Q: What does HSE06 hybrid DFT give for LiCuS (P63/mmc)?
A: The enthalpy of formation is -0.83 eV per atom.

Task: estimate the r2SCAN meta-GGA result for In2YbSb2 (P-3m1) (on the lattice of YbCd2Sb2).
Answer: minimum optical phonon frequency ω_min at the Γ point (imaginary modes negative) 56.62 cm^-1

Task: estimate the HISS+SOC result for SrLa2S2F4 (I4/mmm) (remark: without LO-TO splitting).
Answer: ω_max(Γ) 388 cm^-1

Task: estimate the HISS result for Ni4CaO8 (R-3m) (-1.5% uniaxial strain along [0001]).
Answer: maximum local spin moment 1.749 μ_B, total energy per atom referenced to zero strain 1.202 meV/atom and longitudinal stress in uniaxial tension (+) or compression (−) -2.179 GPa

Q: What does DFT (PBEsol) give for nickel monophosphide (Cmcm) (remark: without LO-TO splitting)?
A: The ω_max(Γ) is 310 cm^-1.

Task: estimate the PET-MAD-S 1.6 (machine-learned potential) result for InTlK2Cl8 (I-4).
Answer: bulk modulus 14 GPa

Q: What does r2SCAN-L give for AlScGe (Cmcm)?
A: The calculated band gap Eg is 0.00 eV.

Q: What does DFT (PBEsol) give for silver lanthanum molybdate (I-4) (+3% biaxial strain in the (001) plane, other dimensions held)?
A: The static dielectric constant is 17.8.

Task: estimate the rev-vdW-DF2 result for SiP (P-3m1) (+0.5% biaxial strain in the (0001) plane).
Answer: minimum optical phonon frequency ω_min at the Γ point (imaginary modes negative) 106.5 cm^-1

Q: What does r2SCAN meta-GGA give for orthorhombic nickel monosilicide (Pnma)?
A: The enthalpy of formation is -0.48 eV per atom.
In experiments on it, the formation enthalpy is -0.442 eV/atom (298 K).

Q: What does r2SCAN meta-GGA give for In3Au6Nb2Ta (Cmmm) (remark: without LO-TO splitting)?
A: The ω_max(Γ) is 188 cm^-1.

Q: What does MACE-MPA-0+D3(BJ) (machine-learned potential) give for LaAgTe2 (P212121)?
A: The isotropic shear modulus μ (Hill approximation) is 18.98 GPa, the Young's modulus E in the Hill approximation is 48.83 GPa, the maximum phonon frequency at Γ (simulation cell) is 167.1 cm^-1, the νH is 0.286, the longitudinal sound velocity vl (polycrystalline) is 3.088 km/s and the vt (polycrystal) is 1.689 km/s.

Task: estimate the HSEsol result for LiNiRhSc (F-43m).
Answer: calculated band gap Eg 0.00 eV

Q: What does HSE06 hybrid DFT give for Sn5Se4Te (R-3m)?
A: The enthalpy of formation is -0.37 eV per atom.

Q: What does r2SCAN+D3(BJ)-ATM give for AgAuLaGe2 (I-4m2)?
A: The calculated band gap Eg is 0.00 eV.

Task: estimate the rVV10 result for AsOF (P-1) (at 2 GPa) (remark: without LO-TO splitting).
Answer: ω_max(Γ) 639 cm^-1

Task: estimate the r2SCAN meta-GGA result for Mg2Hg2Zn3Te7 (R3m).
Answer: hole effective mass (harmonic mean over directions) 0.221 mₑ

Task: estimate the DFT-LDA result for K2GeBr4 (C2/m) (+0.5% biaxial strain in the (001) plane).
Answer: volume per atom 29.3 A^3/atom

Q: What does DFT (PBEsol) give for TaNO (I41md) (+1.5% biaxial strain in the (001) plane)?
A: The total energy per atom referenced to zero strain is 6.836 meV/atom and the mean in-plane stress (negative in compression) is 5.665 GPa.

Task: estimate the evGW@r2SCAN result for Cs2KRbTe2 (P-4m2).
Answer: calculated band gap Eg 3.65 eV

Task: estimate the HSE06 hybrid DFT result for Ga4P3As (R-3m) (on the lattice of In4P3As) (remark: without LO-TO splitting).
Answer: ω_max(Γ) 182 cm^-1

Task: estimate the PET-MAD-S 1.6+D3(BJ) (machine-learned potential) result for Ga2CuAgSe4 (I-42m) (on the lattice of AgCuAl2Se4).
Answer: minimum optical phonon frequency ω_min at the Γ point (imaginary modes negative) 47.27 cm^-1

Q: What does HSE06+D3(BJ) give for sulphur trioxide (P21/c)?
A: The volume per atom is 13.3 A^3/atom.
As measured, SO3 (P21/c) has a volume of 13.78 Å³/atom (diffraction).

Q: What does PET-OMat-S+D3(BJ) (machine-learned potential) give for Sn3Hf2S4Se6 (P3m1)?
A: The volume per atom is 24.0 A^3/atom.